[r2SCAN+SOC] Rb3LuF6 in C2/m, #12: Eg (r2SCAN+SOC) = 5.18 eV
[r2SCAN+SOC] SrAgScTe3 in P2_1/m, #11: Eg (r2SCAN+SOC) = 0.45 eV
[r2SCAN+SOC] Cs2SBr6 in Fm-3m: Eg (r2SCAN+SOC) = 1.56 eV
[r2SCAN+SOC] Ba2HfO4 in I4/mmm, #139: Eg (r2SCAN+SOC) = 3.83 eV
[r2SCAN+SOC] Rb2SnBr6 in I4/m: Eg (r2SCAN+SOC) = 1.55 eV
[r2SCAN+SOC] FeZr6Cl14 in Cmce, #64: Eg (r2SCAN+SOC) = 1.69 eV
[r2SCAN+SOC] Ga4AsP3 in P-43m, #215: Eg (r2SCAN+SOC) = 1.52 eV [observed: GaP0.75As0.25 (alloy, F-43m): band gap 2.12 eV (300 K, indirect, single-crystal epitaxial film, optical measurement)]
[r2SCAN+SOC] ferroelectric NaNO2: Eg (r2SCAN+SOC) = 2.86 eV [observed: optical gap 3.22 eV (77 K, optical absorption onset)]
[r2SCAN+SOC] YBi2TaO7 in Imma, #74: Eg (r2SCAN+SOC) = 2.09 eV
[r2SCAN+SOC] Ca3USc2As6 in C2/m, #12: Eg (r2SCAN+SOC) = 0.55 eV
[r2SCAN+SOC] BaMg2V2O8 in I4_1/acd, #142: Eg (r2SCAN+SOC) = 4.00 eV
[r2SCAN+SOC] InNb(PO4)2 in C2/m, #12: Eg (r2SCAN+SOC) = 2.06 eV
[r2SCAN+SOC] InSbO4 in P2_1/c, #14: Eg (r2SCAN+SOC) = 1.91 eV
[r2SCAN+SOC] BaGaNbO5 in C2/c, #15: Eg (r2SCAN+SOC) = 3.41 eV
[r2SCAN+SOC] C22H18N4O6 in P-1: Eg (r2SCAN+SOC) = 2.13 eV
[r2SCAN+SOC] C6H6FeN3O2S in P-1, #2: Eg (r2SCAN+SOC) = 1.67 eV
[r2SCAN+SOC] K3Ca2TaO6 in C2/m: Eg (r2SCAN+SOC) = 4.55 eV
[r2SCAN+SOC] RbLiPtCl6 in P312, #149: Eg (r2SCAN+SOC) = 2.28 eV
[r2SCAN+SOC] ScGeF7 in P2_1/m, #11: Eg (r2SCAN+SOC) = 6.06 eV
[r2SCAN+SOC] TlAcSe2 in R-3m, #166: Eg (r2SCAN+SOC) = 2.08 eV
[r2SCAN+SOC] NH4BeCl3 in P1, #1: Eg (r2SCAN+SOC) = 5.89 eV
[r2SCAN+SOC] SrPb5Br12 in C2/m, #12: Eg (r2SCAN+SOC) = 2.40 eV
[r2SCAN+SOC] Ca5GaBr5 in C2/m: Eg (r2SCAN+SOC) = 0.73 eV
[r2SCAN+SOC] BaSeO4 in P2_1/c, #14: Eg (r2SCAN+SOC) = 4.81 eV